DFT (LDA) run on NiSi, (001)-oriented slab, about 8 Å thick, with Pt for the outermost Ni finished: work function φ = 4.9 eV
DFT (r2SCAN) run on Ba2GeNAs (P21/m), (010) surface, 8.4 Å film finished: valence band maximum below the vacuum level = 2.9 eV
SevenNet-l3i5 (machine-learned potential) run on Zn2Lu2AlGaSe2Te6 (No. 1) finished: atomic volume = 33 Å^3/atom
DFT-PBEsol run on BaSn2Te3(010) surface (No. 2), 14.0 Å film finished: electron affinity = 4.5 eV
DFT (LDA) run on InSn2 (No. 139) finished: computed band gap = 0.0 eV
r2SCAN+D3(BJ) run on ordered InP0.2As0.8(100) surface (No. 44), 8.5 Å film finished: computed band gap = 1.3 eV
DFT-PBEsol run on ReO3-type ScF3, Pb-for-Sc substitution (Pb_Sc), 1 in 8 (remark: doubtful) finished: total magnetic moment per cell = 0.481 μ_B, largest local spin magnetic moment μ_spin = 0.118 μ_B
DFT-PBEsol run on Au4Ag3Sn2(100) surface (No. 12), 17.5 Å film finished: computed band gap = 0.0 eV
MS-B86bl run on IrSn2 (No. 225), Be-for-Sn substitution (Be_Sn), 6.25% Be finished: density of electronic states g(E) within roughly 0.4 eV on either side of the Fermi level = 0.466 states/eV per atom
DFT-PBEsol run on Ga3Al2P2Sb3 (R3m), (11-20) surface, 8.3 Å film finished: surface energy γ = 0.6 J m⁻²
DFT-PBEsol run on Sn3PbSe2Te2 (No. 44) finished: atomic volume = 29 Å^3/atom
hybrid DFT (HSE06) run on Pt3Al (No. 140), Ga-for-Al substitution (Ga_Al), 1 in 8 finished: density of electronic states g(E) within roughly 0.4 eV on either side of the Fermi level = 0.395 states/eV per atom
DFT (LDA) run on α-Zn3V2O8, Ca-for-vanadium substitution (Ca_V), 1 in 4 (remark: doubtful: it includes the strain energy of another functional's geometry) finished: ΔE_sub = 6.1 eV
MS-PBEl run on MgZn5SSe5 (No. 6) finished: computed largest energy gap near the Fermi level = 1.856 eV, computed HOMO-LUMO gap = 1.856 eV
optB86b-vdW run on CaPd2Ag4 (No. 139), neutral Pd vacancy (V_Pd), 28-atom cell finished: density of electronic states g(E) within roughly 0.4 eV on either side of the Fermi level = 0.342 states/eV per atom
DFT (r2SCAN) run on Zr2Fe3Si(10-10) surface (No. 194), 8.5 Å film finished: surface energy γ = 2.4 J m⁻²
DFT (r2SCAN) run on Cd2HgS3 (No. 8), P-for-S substitution (P_S) (site 2 of 6), 1 in 18 finished: cell parameter a = 15.42 Å, lattice constant b = 4.160 Å, unit-cell edge length c = 9.929 Å, average nearest-neighbor distance at the 4-coordinate dopant site = 2.483 Å, per-atom volume change ΔV/V0 = -0.055 %
DFT-PBEsol run on Sn2GeSi (C2/m) finished: density of electronic states g(E) within roughly 0.4 eV on either side of the Fermi level = 0.172 states/eV per atom
DFT (LDA) run on La4GeSb(001) surface (No. 11), 8.6 Å film finished: work function φ = 3.8 eV
HSE12 run on Ca2Au3Sn2 (No. 12) finished: density of electronic states g(E) within roughly 0.4 eV on either side of the Fermi level = 0.249 states/eV per atom
r2SCAN+D3(BJ) run on HfMo2N3 (No. 182), neutral Mo vacancy (V_Mo) (site 2 of 2), 36-atom cell, from the pure elements finished: energy of formation = 0.6 eV
DFT-PBEsol run on Hf₃Zr₃AlBi₂ (P6̄2m), neutral Al-on-Bi antisite defect, 27-atom simulation cell finished: density of electronic states g(E) within roughly 0.4 eV on either side of the Fermi level = 0.592 states/eV per atom
DFT-PBEsol run on YFe2O4 (No. 12), neutral Y vacancy (V_Y), 28-atom cell, from the pure elements finished: energy of formation = 7.5 eV
DFT (r2SCAN) run on ordered PbSe0.5Te0.5(100) surface (No. 31), 11.4 Å film finished: computed band gap = 0.8 eV; vs measured: bulk PbSe0.5Te0.5 (alloy, Fm-3m): band gap 0.3 eV (300 K, optical gap)